Computed values

Ca2Pd2Zn15 in R-3m was studied in DFT-r2SCAN, where its theoretical band gap equals 0.00 eV. Co2FeSnO6 in R3 was studied in DFT-HSE06, where its theoretical band gap equals 3.00 eV. Pt2GeO6 in C2/m was studied in DFT-HSE06, where its theoretical band gap equals 3.24 eV. Within DFT-HSE06, K3CeNb2O8 in P-3m1 is found to have a theoretical band gap of 3.32 eV. Within DFT-HSE06, K2AgCl2F2 in Cmce is found to have a theoretical band gap of 1.95 eV. K4Tb3ErS8 in R-3m was studied in DFT-HSE06 (remark: 4f levels left out), where its theoretical band gap equals 3.20 eV. Within DFT-r2SCAN, ScMn11B in P1 is found to have a theoretical band gap of 0.00 eV. Fe2Co3Pt4 in C2/m was studied in DFT-r2SCAN, where its theoretical band gap equals 0.00 eV. MgZnSnO4 in Imma was studied in DFT-HSE06, where its theoretical band gap equals 3.94 eV. Within DFT-HSE06, Fr2Pd3Te4 in Fmmm is found to have a theoretical band gap of 1.24 eV. Within DFT-HSE06, C13H10Br2FNO in P-1 is found to have a theoretical band gap of 3.24 eV. Within DFT-HSE06, LuCoH3 in Cmcm is found to have a theoretical band gap of 0.53 eV. La2Si3O9 in P63/m was studied in DFT-HSE06, where its theoretical band gap equals 6.11 eV. Within DFT-HSE06, V3Br7Cl in P3m1 is found to have a theoretical band gap of 0.89 eV. BaNi2Ga in P63/mmc was studied in DFT-r2SCAN, where its theoretical band gap equals 0.00 eV. Within DFT-HSE06, Ba3HfP3 in P21/c is found to have a theoretical band gap of 0.15 eV. Within DFT-HSE06, K2CuPu3O12 in C2/m is found to have a theoretical band gap of 2.29 eV. Within DFT-r2SCAN, Ba3Ga4Si2 in C2/m is found to have a theoretical band gap of 0.00 eV. SrZn2 in P63/mmc was studied in DFT-r2SCAN, where its theoretical band gap equals 0.00 eV. Within DFT-HSE06, Li4Ce3Sn4 in Immm is found to have a theoretical band gap of 0.00 eV. Within DFT-HSE06, KReH2Br8 in P-1 is found to have a theoretical band gap of 0.63 eV. Within DFT-HSE06, CuCrHfS4 in P2/m is found to have a theoretical band gap of 1.10 eV. Within DFT-r2SCAN, La5RuSn2 in Pbam is found to have a theoretical band gap of 0.00 eV. Within DFT-HSE06, diaspore-type GaO(OH) is found to have a theoretical band gap of 5.46 eV. Measurements on GaO(OH) (Pnma) find a band gap of 4.9 eV (nanostructure, UV-vis absorption).